- TiVCrN₃ (P3m1): DFT-PBEsol (remark: not the ground state) transverse speed of sound in a polycrystal 5.395 km/s, elastic Debye temperature 866.5 K
- CsGeBiI₆ (P-31m): MACE-MPA-0 (machine-learned potential) volume 51 Å³ per atom
- YZn2Ga2 (P4/nmm): SevenNet-0 (machine-learned potential) bulk modulus 74 GPa
- Hg₂Mg₂SSe₃ (R3m), ε = +1.5% along [1-100], all other strain components zero: DFT-HSE06 theoretical band gap 0.9 eV
- La₄PTe₂S (P2/m): LAK density of states within about 0.2 eV of the Fermi level 0.421 states/eV per atom
- CaLa2TiP4 (P2/m), on the lattice of CaY2TiP4: DFT-r2SCAN mean distance to the nearest neighbour 2.657 Å, mean distance from the La site to its 6 nearest neighbours 2.886 Å
- Ta₂NaCsO₆ (Amm2): DFT-PBEsol mean electron effective mass 0.46 electron masses
- SbB₃N₂P₂ (P3m1): DFT-r2SCAN formation energy 0.0 eV per atom
- Ni₂MnAs (P4/mmm): MS-B86bl net magnetic moment 0.1 μB per atom
- Nb₂SrBa₃O₉ (P-3m1), uniaxial [11-20] strain of +2.4%: MACE-MPA-0 (machine-learned potential) volume 17 Å³ per atom [experiment: unstrained Nb2SrBa3O9 (P63/mmc): volume = 16.33 Å³/atom (diffraction)]
- cyclooctasulfur monoxide (Pca2₁), 4 GPa: rev-vdW-DF2 (remark: doubtful) hole mass (harmonic mean over directions) 1.169 m_e
- PtCo₅MoTa (P4/mmm), using the TaMoCo₅Ni cell parameters: DFT-r2SCAN net magnetic moment 0.2 μB per atom
- VNi3 (P63/mmc): WC density of states within about 0.2 eV of the Fermi level 0.876 states/eV per atom
- Pt2PbSi2 (P63/mmc): DFT-r2SCAN formation energy -0.5 eV per atom
- Ti2VSSe5 (P3m1), +1.5% shear strain between [11-20] and [1-100]: HSE06+D3(BJ) net magnetic moment 0.1 μB per atom
- ZnAu₃Y₄ (P4/mmm): DFT-HSE06 formation energy -0.8 eV per atom
- CoMgGe (P4/nmm): DFT-r2SCAN bulk modulus 104 GPa
- PbCuDy (F-43m): DFT-PBEsol volume 23 Å³ per atom
- Sn₂InSb₃ (Cmcm): PET-OMat-S (machine-learned potential) formation energy 0.0 eV per atom
- PbLaAlS4 (P21/m): PET-MAD-S 1.6 (machine-learned potential) lowest optical phonon at the zone centre (negative if imaginary) -58.95 cm⁻¹
- Al₂In₂STe₃ (P3m1), using the In₂Ga₂STe₃ cell parameters: HLE17 theoretical smallest direct gap 0.942 eV
- Al₂Au₂C₃ (R3m): DFT-PBEsol (remark: doubtful: the average over energy may be far from the value at the Fermi level itself, and can even change the other way) density of states within about 0.2 eV of the Fermi level 0.416 states/eV per atom
- InLaS₃ (Cmc2₁): r2SCAN+D3(BJ) hole mass (harmonic mean over directions) 0.867 m_e, median energy of the optical transitions 5.869 eV
- GaZr₄Si (I422): DFT-r2SCAN formation energy -0.7 eV per atom
- SnCdCu₂Te₄ (Aem2): DFT-HSE06 density of states within about 0.4 eV of the Fermi level 0.155 states/eV per atom
- barium tin oxide (R-3m): SevenNet-0 (machine-learned potential) elastic constant C44 18.38 GPa, Poisson's ratio (Hill average) 0.333, longitudinal speed of sound in a polycrystal 4.684 km/s, transverse speed of sound in a polycrystal 2.344 km/s, elastic Debye temperature 310.0 K [experiment: BaSnO3 (Pm-3m): Poisson's ratio = 0.22 (ceramic, 298 K, 95% dense, derived from measured E and G), longitudinal speed of sound = 6.373 km/s (polycrystal, 95% dense, ultrasonic pulse-echo), transverse speed of sound = 3814 m/s (ceramic, 95% dense, ultrasonic pulse-echo); BaSnO3 (cubic, Pm-3m): Debye temperature = 522 K (ceramic, from elastic constants, about 95% dense, ultrasonic pulse-echo)]
- Hf2Rh2Zn (Immm): SOGGA density of states within about 0.2 eV of the Fermi level 0.707 states/eV per atom
- CrBiI₆ (C2): DFT-HSE06 hole mass (harmonic mean over directions) 1.110 m_e, largest spin moment on one atom 3.273 μB
- BaPbNCl (Pmm2), at 1.5 GPa: DFT-r2SCAN density of states within about 0.2 eV of the Fermi level 0.237 states/eV per atom, mean Fermi velocity 3.887 10⁵ m/s
- TaBiSr₂O₆ (Fm-3m): MS0 theoretical smallest direct gap 2.468 eV
- MgPbSSe (P-6m2), +1.6% biaxial strain in the (0001) plane, other dimensions held: DFT-PBEsol lowest optical phonon at the zone centre (negative if imaginary) 34.24 cm⁻¹
- V2MoSe6 (P-6m2): r2SCAN+rVV10 volume 21 Å³ per atom